First-principles data

| formula | space group | system | method | remark | result | measured |
|---|---|---|---|---|---|---|
| CaSnSe3 | Pnma | - | PET-OMat-S+D3(BJ) (machine-learned potential) | - | volume per atom 25.4 A^3/atom | - |
| Rb₃FrI₄ | Cmmm, #65 | at the lattice parameters of FrK₃I₄ | PBEsol | - | lowest zone-center optical phonon frequency (negative if imaginary) 15.63 cm^-1; mean high-frequency relative permittivity 3.048; long-wavelength refractive index n_∞ averaged over polarisation directions 1.746 | - |
| NiAs-type TiSe | P6₃/mmc, #194 | (11-20) biaxial strain, ε = +1% | HSE06 | - | volume per atom 16.8 A^3/atom | unstrained TiSe (P63/mmc): volume 17.06 Å³/atom (diffraction) |
| ZnMg₃O₄ | R-3m, #166 | - | PBEsol | - | theoretical minimum direct energy gap 3.317 eV | - |
| SrRaF₂ | R-3m, #166 | - | PET-MAD-S 1.6 (machine-learned potential) | - | volume per atom 30.9 A^3/atom | - |
| rock salt TaC | Fm-3m, #225 | (110) biaxial strain, ε = +1.6% | PBEsol | - | density of states within about 0.2 eV of the Fermi energy 0.318 states/eV per atom; mean magnitude of the group velocity on the Fermi surface 9.350 10⁵ m/s; polarization-averaged intraband plasma energy 8.156 eV; directionally averaged resistivity–mean free path product 7.076 10⁻¹⁶ Ω m²; half-trace of the in-plane stress tensor (compression negative) 10.37 GPa | unstrained TaC (Fm-3m): plasma energy 7.9 eV (fit to optical phase data) |
| BaSrPtCl | P21/m | - | OFR2 | - | density of states within about 0.2 eV of the Fermi energy 0.404 states/eV per atom | - |
| MgP₂O₆ | P-31m, #162 | - | r²SCAN | without LO-TO splitting | top zone-centre optical mode 910 cm^-1 | - |
| FeMn₂Ti₃ | P4/mmm, #123 | - | PBEsol | - | net magnetization 0.18 μB per atom | - |
| ZnCdMg₂S₄ | R3m, #160 | - | MS0 | - | CBM effective mass 0.23 mₑ | - |
| Pt₃HfS₈ | P-3m1, #164 | - | HISS+SOC | - | theoretical band gap E_g 1.28 eV | - |
| PtNi5 | P-6m2 | +1.5% biaxial strain in the (0001) plane, other dimensions held | r²SCAN | doubtful: the run may have ended in a false, metastable or unconverged electronic or spin state | lowest zone-center optical phonon frequency (negative if imaginary) -337.2 cm^-1 | - |
| W₃TiS₅Te₃ | P3m1, #156 | - | r²SCAN+D3(BJ) | without LO-TO splitting | top zone-centre optical mode 426 cm^-1 | - |
| SeP₂O₆F₂ | P-3, #147 | - | RS-DDH | - | theoretical band gap E_g 6.44 eV | - |
| MnW₂S₄Se₂ | P3m1, #156 | - | HSE12 | not the ground state | highest spin moment of any atom 3.746 μB | - |
| SnV₂ | I4/mmm, #139 | at 3 GPa | LDA | - | lowest zone-center optical phonon frequency (negative if imaginary) 184.2 cm^-1 | - |
| Cr₃Si | Pm-3n, #223 | - | rSCAN | - | density of states within about 0.2 eV of the Fermi energy 0.664 states/eV per atom | - |
| PdRhLa₂ | P4/mmm, #123 | - | LDA | doubtful | mean magnitude of the group velocity on the Fermi surface 4.829 10⁵ m/s | - |
| Ag₃Ni₂ | R-3m, #166 | - | PET-OMat-S (machine-learned potential) | - | E_f 0.23 eV atom⁻¹ | - |
| InScSb₂S₆ | R3m, #160 | - | r²SCAN+rVV10 | - | E_f -0.90 eV atom⁻¹ | - |
| rock-salt PbTe | Fm-3m | - | SG4 | doubtful | static ε_r 142.1 | static permittivity 400 (300 K, paraelectric; small-field value at 77 K about twice as large) |
| CaMn2As2 | P-3m1 | - | PBEsol+DMFT | not the ground state | max. long-lived d moment (PM state) 4.056 μB; maximum equal-time d-shell moment 4.135 μB | - |
| CaLiAuAl | Cmc21 | on the lattice of CaMgAuAl | rev-vdW-DF2 | - | density of states within about 0.2 eV of the Fermi energy 0.473 states/eV per atom | - |
| PtYP | P-6m2, #187 | - | mBEEF | - | theoretical band gap E_g 0.00 eV | - |
| BaPbIn2N2 | Imma | - | PET-OMAD-S (machine-learned potential) | - | lowest zone-center optical phonon frequency (negative if imaginary) -216.0 cm^-1 | - |
| BaTiN2 | P4/nmm | - | mTASK | - | CBM effective mass 0.32 mₑ | - |
| GaPS2TeSe | P1 | on the lattice of AlPS2TeSe | HSE06 | - | theoretical band gap E_g 2.10 eV | - |
| YCsS₂ | P6₃/mmc, #194 | - | MS-B86bl | - | volume per atom 30.0 A^3/atom | - |
| Ti₂Na₂RbCsO₆ | Amm2, #38 | uniaxial [100] strain of +2.4% | r²SCAN+D3(BJ) | - | theoretical minimum direct energy gap 4.109 eV | - |
| VPO₅ | P4/nmm, #129 | - | G0W0+BSE | - | binding energy E_b of the lowest-energy direct exciton 1.141 eV; first bright exciton energy E_X 3.416 eV; refractive index at λ = 589 nm from the Bethe–Salpeter equation 2.002 | - |
| AlAgSe₂ | P3m1, #156 | uniaxial [1-100] strain of -1.5% | CHGNet 0.3.0 (machine-learned potential) | - | strain energy 0.502 meV atom⁻¹; uniaxial tensile stress (negative in compression) -0.515 GPa | - |
| rhombohedral Bi₂Te₃ | R-3m, #166 | +3% strain along [11-20], no Poisson relaxation | HSE06+D3(BJ) | - | lowest zone-center optical phonon frequency (negative if imaginary) 40.32 cm^-1 | - |